Computed values

Within HSE06@PBE, β-yttrium disilicate (space group No. 12) (-1% biaxial strain in the (100) plane) is found to have a calculated band gap of 6.61 eV.

monoclinic HfWO₄ (space group No. 4) was studied in TPSS, where its calculated band gap equals 0.00 eV.

Within r2SCAN+D3(BJ), Al4N3F3 (space group C2) is found to have a calculated band gap of 3.74 eV.

HfMoN2 (space group Imm2) was studied in GGA-PBE, where its calculated band gap equals 0.00 eV.

When HfO2 (phase not stated) is measured, the band gap is 6.0 eV (gate dielectric). HfO2 (space group P42/nmc) (-1% biaxial strain in the (110) plane) was studied in GGA-PBE, where its calculated band gap equals 4.62 eV.

Within r2SCAN+rVV10, tetragonal SnPbO₂ (space group No. 99) (-3% biaxial strain in the (001) plane) is found to have a calculated band gap of 0.40 eV.

trigonal Ga₂CS (space group No. 156) was studied in HSE06@PBE, where its calculated band gap equals 1.89 eV.

When unstrained WSe2 (2H, P63/mmc) is measured, the band gap is 1.3 eV (time-resolved ARPES). 2H-tungsten diselenide (+0.8% uniaxial strain along [1-100]) was studied in B3PW91, where its calculated band gap equals 1.77 eV.

Experimentally, CrSi2 (C40, P6222) at ambient pressure has a band gap of 0.35 eV (thermal gap, resistivity and Hall effect). Within GW (G0W0 from PBE), C40 chromium disilicide (at 4.5 GPa) is found to have a calculated band gap of 0.51 eV.

monoclinic TaNbO₅ (space group No. 6) (+1% uniaxial strain along [100]) was studied in GW (G0W0 from PBE), where its calculated band gap equals 3.08 eV.

Experiment gives unstrained NbN (δ, cubic, Fm-3m) a band gap of 0 eV (a metal, no gap). delta′-niobium nitride (-1% biaxial strain in the (0001) plane) was studied in r²SCAN, where its calculated band gap equals 0.00 eV.

trigonal Ga₂Al₄PAs₅ (space group No. 156) (+2.4% shear strain between [0001] and [1-100]) was studied in HSE06@PBE, where its calculated band gap equals 1.79 eV.